DFT results

compound & symmetry & system & experimental value & theory & remark & average volume per atom [Å³ per atom] \\
\hline
InAu6Sb & Pmm2, No. 25 & uniaxially strained by -1.5% along [100] & - & DFT-r2SCAN & - & 18.9 \\
LiGaS2 & I-42d & - & LiGaS2 (Pna21): volume = 20.01 Å³/atom (diffraction) & vdW-DF3-opt2 & - & 19.9 \\
Ba2IrO4 & I4/mmm & +1% biaxial strain in the (001) plane & - & MS-B86bl & - & 15.8 \\
Al3Ga3InAs7 & R3m, No. 160 & - & - & DFT-HSE06 & - & 23.7 \\
ScSCl & R3m, No. 160 & - & - & r2SCAN+D3(BJ) & - & 28.4 \\
ordered Hf0.25Zr0.75N & C2/m, No. 12 & uniaxially strained by -0.75% along [100] & - & DFT-r2SCAN & - & 11.9 \\
CoZnK2H6 & P-3m1, No. 164 & - & - & DFT-r2SCAN & - & 12.8 \\
ordered In0.25Al0.75P & Amm2, No. 38 & (100)-plane biaxial strain: -1% & - & DFT-PBEsol & - & 21.3 \\
Al3Fe2Si & Fd-3m, No. 227 & - & - & HISS & - & 12.3 \\
pyrochlore Bi2Sn2O7 & Fd-3m & -2% biaxial strain in the (110) plane & - & DFT-PBEsol & - & 13.3 \\
NaCaLuH6 & P-6 & +1.6% biaxial strain in the (11-20) plane & - & DFT-r2SCAN & - & 11.0 \\
Sn3Au3Cu4Ag2 & P3m1, No. 156 & - & - & DFT-PBEsol & - & 16.7 \\
In2ScSiSe2 & C2/c, No. 15 & pressure: 1 GPa & - & DFT-r2SCAN & - & 23.1 \\
WZrS2Se2 & P3m1 & - & - & r2SCAN+rVV10 & - & 21.9 \\
CdZnK6H10 & I-42m, No. 121 & - & - & DFT-PBEsol & - & 17.5 \\
L12 Pt3Fe & Pm-3m, No. 221 & pressure: 7.5 GPa & Pt3Fe (Pm-3m) at ambient pressure: volume = 14.42 Å³/atom (diffraction) & MACE-MPA-0 (machine-learned potential) & not the ground state & 14.5 \\
GaBiO4 & Cmmm & - & - & WC & - & 12.2 \\
PdCaGe & P2_1/c, No. 14 & - & - & DFT-r2SCAN & - & 20.6 \\
Ga2SrTe4 & Cccm, No. 66 & - & volume = 32.54 Å³/atom (diffraction) & DFT-r2SCAN & - & 33.8 \\
Al8Cu3NiRu4 & Amm2, No. 38 & - & - & PET-OMat-S (machine-learned potential) & - & 13.3 \\
HgNa4P2 & R-3m, No. 166 & uniaxially strained by +1.5% along [0001] & unstrained HgNa4P2 (R-3m): volume = 26.32 Å³/atom (diffraction) & PET-OMat-S+D3(BJ) (machine-learned potential) & - & 25.3 \\
Pt3TiS3Te4Se & Cm, No. 8 & - & - & rev-vdW-DF2 & - & 22.8 \\
laitakarite (Bi4Se3) & R-3m & -1.2% uniaxial strain along [11-20] & unstrained Bi4Se3 (R-3m): volume = 30.08 Å³/atom (diffraction) & r2SCAN+D3(BJ)-ATM & - & 30.8 \\
marcasite RhN2 & - & - & - & DFT-r2SCAN & - & 9.2 \\